Simulation summary

At the PBEsol on HSE06 bands+SOC level, ordered Mg0.5Zn0.5O (P-6m2, no. 187) (+2% biaxial strain in the (10-10) plane) shows a one-third of the trace of the electron mobility tensor at 300 K of 161.6 cm² V⁻¹ s⁻¹, an average electron mobility in the strained plane at 300 K of 159.3 cm² V⁻¹ s⁻¹ and a mobility of electrons along the normal to the strained plane at T = 300 K of 166.1 cm² V⁻¹ s⁻¹.
According to r2SCAN meta-GGA, La3FeRu2Co6 (C2/m, no. 12) has a volume per atom of 18.8 Å3/atom.
According to PET-OMAD-S (machine-learned potential), CdIn4Sb4S (R3m, no. 160) (remark: without LO-TO splitting) has an ω_max(Γ) of 286 cm^-1.
At the vdW-DF2 level, ordered Zr0.5Ti0.5Se2 (P2/m, no. 10) (-3% biaxial strain in the (100) plane) shows a volume per atom of 25.8 Å3/atom. Experiment gives unstrained Zr0.5Ti0.5Se2 (P2/m) a volume of 23.13 Å³/atom (diffraction).
According to DFT (PBEsol), ThCr2Si2-type LaCo2P2 (at 6 GPa) has a magnetic moment per atom of 0.17 μB per atom. Experimentally, LaCo2P2 (I4/mmm) has a net moment of 0.184 μB/atom (at 2 K, from Arrott plots of the magnetisation, on a single crystal).
At the DFT (PBEsol) level, YHfSb (P4/nmm, no. 129) shows a lowest optical phonon frequency at Γ (imaginary shown as negative) of 87.77 cm^-1, a phonon contribution to the basal-plane electrical resistivity at 300 K of 27.03 μΩ-cm, a c-axis resistivity due to electron-phonon scattering at 300 K of 99.52 μΩ-cm, an electron-phonon coupling constant λ of 0.340 and an electron MFP at 300 K of 4.803 nm.
According to HSEsol, ordered LiTlS0.5TeSe0.5 (C2, no. 5) has an electron band mass of 0.20 m_e.
According to r2SCAN meta-GGA, SrPbCu2Sb2 (P-3m1, no. 164) has a volume per atom of 25.5 Å3/atom.
According to LAK, CaPdAl6 (P4/mmm, no. 123) has a volume per atom of 19.4 Å3/atom.
At the TM level, LiAg3I4 (I-42m, no. 121) shows a calculated smallest direct gap of 2.060 eV.
At the PET-OMAD-S (machine-learned potential) level, Y4CuIr3 (Im-3m) shows a volume per atom of 19.5 Å3/atom.
According to HSE06 hybrid DFT, Ru2Si (Fm-3m) (at 12 GPa) has a calculated E_gap of 0.00 eV.
At the HSE06 hybrid DFT level, fluorite-type AuIn2 (+1.6% uniaxial strain along [111]) (remark: doubtful) shows a strain-induced change in total energy of -0.174 meV per atom.
At the DFT (PBEsol) level, Zr3VC2N2 (R-3m) (remark: not the ground state; doubtful) shows a B0 of 260 GPa.
According to r2SCAN meta-GGA, SrHgSn (P6_3mc, no. 186) (+2% uniaxial strain along [0001], other dimensions held) has a lowest optical phonon frequency at Γ (imaginary shown as negative) of 42.44 cm^-1.
At the HSE06 hybrid DFT level, WC-type ruthenium monoboride shows a density of states within about 0.2 eV of the Fermi energy of 0.184 states/eV per atom and a mean Fermi speed of 9.623 10⁵ m/s.